MgLa2TiO6 in P21/c, -0.8% uniaxial strain along [100] / DFT-PBEsol / mean atomic volume: 12.0 Å³/atom [experiment: unstrained MgLa2TiO6 (P21/c): volume = 12.10 Å³/atom (diffraction)]
GeSi2 in Cm / DFT-PBEsol (remark: doubtful: the gap is so narrow that the bands may be inverted) / average electron effective mass: 0.24 m0
tetragonal CoPtMnNi in #99 / WC / DOS within ~0.2 eV of E$_{F}$: 1.449 states/eV per atom / avg. Fermi velocity v$_{F}$: 1.969 10⁵ m/s / spin polarisation in the vicinity of the Fermi level: 0.15 % / largest atomic spin magnetic moment: 2.753 μB
cubic Mg$_{2}$TiO$_{4}$ in #227, P = 10 GPa / MACE-MPA-0 (machine-learned potential) / mean atomic volume: 10.2 Å³/atom
tetragonal SrPbRu$_{2}$O$_{6}$ in #121, -0.5% (001) biaxial strain / DFT-PBE / perpendicular strain ε$_{⊥}$ along the (001) normal: 0.465 %
MoAs in I41md, on the lattice of NbAs / MACE-MPA-0 (machine-learned potential) / polycrystalline shear modulus in the Voigt-Reuss-Hill approximation: 58.38 GPa / isotropic Young's modulus in the Voigt–Reuss–Hill (VRH) scheme: 141.0 GPa / C11: 161.1 GPa / C12: 68.43 GPa / C13: 34.52 GPa / C33: 135.5 GPa
K2NiO2 in I4/mmm / DFT-PBEsol / B$_{0}$: 32 GPa
monoclinic Pb$_{2}$ZrGeN$_{4}$ in #8, -1% (100) biaxial strain / DFT-PBEsol / average electron effective mass: 0.47 m0
fcc Pd, P = 6 GPa / revTPSS / DOS within ~0.2 eV of E$_{F}$: 2.022 states/eV per atom / avg. Fermi velocity v$_{F}$: 3.096 10⁵ m/s
rhombohedral HfSiO$_{4}$ in #166, P = 8 GPa / r2SCANh / calculated E$_{g}$^dir: 4.769 eV
cubic CsMnF$_{3}$ in #221, cell parameters taken from CsTiF$_{3}$ / DFT-r2SCAN / largest atomic spin magnetic moment: 4.635 μB [experiment: unstrained CsMnF3 (Pm-3m): ordered moment = 4.77 μB (for Mn, 10 K, neutron powder diffraction)]
trigonal MgCd$_{2}$PAs in #156, +3.6% uniaxial deformation along [11$\bar{2}$0] / DFT-PBEsol / unit-cell edge length a: 4.198 Å / cell length c: 6.763 Å / ρ: 5.568 g cm⁻³ / average distance from each atom to its closest neighbor: 2.668 Å / shortest bond length from Cd to its first coordination sphere: 2.625 Å / maximum first-shell bond length around cadmium: 3.105 Å
tetragonal HfCr$_{2}$N$_{3}$ in #139 / PET-OMat-S (machine-learned potential) / mean atomic volume: 10.0 Å³/atom
orthorhombic CoCuSi$_{2}$ in #26, +2% (001) biaxial strain / DFT-PBEsol (remark: doubtful) / strain energy: 6.996 meV atom⁻¹
trigonal YScAl$_{2}$O$_{6}$ in #164 / DFT-PBE / softest optical mode frequency at q = 0 (negative if unstable): 119.3 cm⁻¹
hexagonal Ta$_{5}$P$_{6}$ in #193, +2% uniaxial deformation along [11$\bar{2}$0] / DFT-PBE / mean atomic volume: 17.1 Å³/atom